First-principles data

PBEsol+DMFT run on Ag4CuNi4 (#12) finished: largest screened d-shell local moment in the paramagnetic phase = 0.371 Bohr magnetons, largest instantaneous d-shell moment m_inst = 1.014 Bohr magnetons, effective mass enhancement = 2.411
r2SCAN run on ilmenite-type zinc metastannate (#148), substitutional Sc impurity at the Sn site (ScSn), dopant: Sc, 25% finished: lattice parameter a = 5.286 angstrom, unit cell dimension c = 14.02 angstrom, mean distance between the dopant and its 6 nearest neighbours = 2.118 angstrom, lattice volume change on a per-atom basis = -0.796 %
HISS run on Mg5Rh4In (110) surface (#123), 8.8-Å-thick slab (remark: doubtful: it includes the strain energy of another functional's geometry) finished: specific surface energy = 1.5 J m-2
HSE06 run on Cu5Ge (#65) finished: N(E) within ~0.2 eV of E_F = 0.246 states/eV per atom
RS-DDH run on In3Al3P5As (#1), neutral As antisite on the In site (AsIn) (site 1 of 3), 24-atom host supercell finished: calculated width of the largest electronic gap close to E_F = 0.603 eV, calculated E_gap (HOMO-LUMO) = 0.603 eV
HSEsol run on monoclinic Cu2SiS3 (010) surface, 16.6-Å-thick slab finished: calculated minimum direct band gap = 2.026 eV [experimental value: bulk Cu2SiS3 (Cc): band gap = 2.56 eV (powder)]
MS-B86bl run on RhSn (P63/mmc), (11-20) surface, 7.8 Å film (remark: doubtful: it includes the strain energy of another functional's geometry) finished: specific surface energy = 1.4 J m-2
PET-MAD-S 1.6 (machine-learned potential) run on ordered Ga0.5Al0.5Bi (#160) finished: cell volume per atom = 32 A^3/atom